DFT results

Compound	Space group	System	Theory	Remark	Result	measured
cubic FeIr7	Fm-3m	-	hybrid DFT (HSE06)	-	magnetization M 0.0 Bohr magnetons per atom	-
GeSb2Se2Te2	R-3m	-	DFT (r2SCAN)	-	lattice parameter along the a axis 4.155 Å; c 37.70 Å; calculated density 6.445 g/cm^3; ⟨dNN⟩ 2.893 Å	-
orthorhombic Sr2ZnPAs	Cmc2_1	-	SevenNet-0 (machine-learned potential)	-	formation energy per atom -1.0 eV per atom	-
hexagonal GeAt2	P6_3mc	-	GAM	-	calculated bandgap 1.3 eV	-
Pb2CN2Cl2	C2/m	-	MACE-MPA-0 (machine-learned potential)	doubtful: it relaxed to a cell whose proportions differ from the given one's by over 8%	formation energy per atom -0.6 eV per atom	-
orthorhombic Sr2IrRhZn4	Amm2	+1.12% [001]/[100] shear strain	DFT (r2SCAN)	-	density of states within about 0.2 eV of the Fermi energy 0.482 states/eV per atom; strain energy 0.131 meV per atom; shear stress τ 0.177 GPa	-
monoclinic Hf3Ta4N7	C2/m	-	DFT (r2SCAN)	-	Debye temperature (elastic) 456.1 K	-
rhombohedral RbCeTe2	R-3m	-	DFT (PBEsol)	-	magnetization M 0.2 Bohr magnetons per atom	-
rhombohedral Pb5SSeTe3	R3m	-	DFT (r2SCAN)	-	hole effective mass (harmonic mean over directions) 0.667 m0	-
Cu4Cd3SnBi4	P-43m	-	DFT (r2SCAN)	-	density of states within about 0.4 eV of the Fermi energy 0.340 states/eV per atom	-
cubic Cd6SnSiNF	F-43m	constrained to the Ca6SnSiNF lattice	vdW-DF3-opt1	doubtful	density of states within about 0.2 eV of the Fermi energy 0.386 states/eV per atom	-
monoclinic TiMnO4	P2_1/c	-	BEEF-vdW	-	magnetization M 0.0 Bohr magnetons per atom	-
cubic Fe6PtPd	Fm-3m	-	DFT (PBEsol)	without LO-TO splitting	ω_max(Γ) 299 1/cm	-
trigonal PbSi5Ge6	P3m1	0.5 GPa	DFT (r2SCAN)	-	lattice parameter along the a axis 3.966 Å; c 19.93 Å; calculated density 4.791 g/cm^3; ⟨dNN⟩ 2.424 Å; minimum distance from Ge to its nearest neighbors 2.386 Å; maximum first-shell Ge–neighbour separation r_max 2.614 Å	-
La4Zn2Al	R-3m	-	DFT (PBEsol)	-	atomic volume 27 A^3/atom	-
FeB	Pnma	spins ferromagnetic	BLYP	-	magnetization M 0.6 Bohr magnetons per atom	FeB (beta-FeB type, Pnma): saturation moment per atom 0.55 μB (4 K, magnetometry)